Crystal & Space group & Functional & Remark & Result & experiment \\
\hline
YbNaP$_2$S$_6$ & P$\bar{1}$, triclinic & rVV10 & - & theoretical band gap 0.0 eV & - \\
EuF$_2$ & Fm$\bar{3}$m, cubic & revPBE & - & magnetic moment 2.3 μB per atom & - \\
CuSiO3·H2O & R-3 & BEEF-vdW & - & theoretical least direct gap 0.93 eV & band gap = 3.8 eV (rhombohedral dioptase, hexahydrate, powder, 300 K, UV-VIS reflectance) \\
mullite-type Fe$_4$Bi$_2$O$_9$ & - & BLYP & in its own antiferromagnetic order & magnetic moment 0.0 μB per atom & - \\
PbO-type FeTe & - & r²SCAN+rVV10 & - & cohesive energy 3.82 eV per atom & cohesive energy = 650 kJ/mol (heats of formation) \\
rutile-type MnF$_2$ & - & AM05 & - & volume 13 Å³ per atom & volume = 13.10 Å³/atom (diffraction) \\
orthorhombic PbCsBr$_3$ & - & HSE06 & - & lattice constant a 8.482 Å; lattice constant b 11.825 Å; lattice constant c 8.214 Å & a = 5.874 Å (perovskite, on the paper's own axes) \\
AgTlCs$_2$Br$_6$ & Fm$\bar{3}$m, cubic & r²SCAN0 & - & theoretical band gap 1.0 eV & band gap = 0.95 eV \\
VCeO$_4$ & I4$_1$/amd, tetragonal & HSEsol & - & isotropic shear modulus 40.7 GPa; isotropic Young's modulus 110 GPa; isotropic Poisson's ratio 0.354; elastic constant C11 219 GPa; elastic constant C12 39.9 GPa; elastic constant C13 82.4 GPa & - \\
CdSb & Pbca, orthorhombic & PET-MAD (a learned potential that was trained on r²SCAN), at its own relaxed structure and not DFT's & - & volume 29 Å³ per atom & volume = 28.46 Å³/atom (diffraction) \\
matlockite-type PbBrF & - & HSE06+D3 & - & theoretical least direct gap 3.54 eV & - \\
monoclinic WO$_3$ & P2$_1$/c, monoclinic & HSE06 & - & theoretical band gap 2.7 eV & band gap = 2.7 eV \\
Gd5Si3 & P63/mcm & PBEsol & - & formation energy -0.7 eV per atom & - \\
SrFe2As2 & I4/mmm & PBE & the same as without the splitting, since it is a metal in PBE & highest phonon at Γ with LO-TO splitting 278 cm⁻¹ & - \\
fluorite UO$_2$ & - & revPBE & - & magnetic moment 0.7 μB per atom & - \\
W$_5$B$_{21}$ & P6$_3$/m, hexagonal & PBEsol & - & formation energy -0.3 eV per atom & - \\
antifluorite Na$_2$O & - & r²SCAN0 & - & volume 14 Å³ per atom & volume = 14.25 Å³/atom (diffraction) \\
SmScO3 & Pnma & r²SCAN+rVV10 & - & isotropic shear modulus 91.0 GPa; isotropic Young's modulus 234 GPa; isotropic Poisson's ratio 0.286; elastic constant C11 318 GPa; elastic constant C12 124 GPa; elastic constant C13 137 GPa & - \\
Al$_2$Fe$_3$Si$_4$ & Cmcm, orthorhombic & HSE06 & - & formation energy 0.0 eV per atom & - \\
zircon-type TbPO$_4$ & - & BEEF-vdW & - & formation energy -3.0 eV per atom & formation enthalpy = -1969 kJ/mol (powder, 298.15 K, oxide-melt solution calorimetry) \\
CeB6 & Pm-3m & rev-vdW-DF2 & - & longitudinal speed of sound 8.32 km/s; transverse speed of sound 5.02 km/s; Debye temperature 744 K & Debye temperature = 381 K (298 K, from elastic constants, derived from measured elastic constants) \\
GaTlTe$_2$ & I4/mcm, tetragonal & HSE06 & - & Debye temperature 144 K & Debye temperature = 155 K (TlSe type) \\
Ir$_2$EuSi$_2$ & I4/mmm, tetragonal & AM05 & - & formation energy -1.0 eV per atom & - \\
Cr$_2$O$_3$ & R$\bar{3}$c, rhombohedral & r²SCAN+D3 & - & volume 10 Å³ per atom & volume = 9.64 Å³/atom (diffraction) \\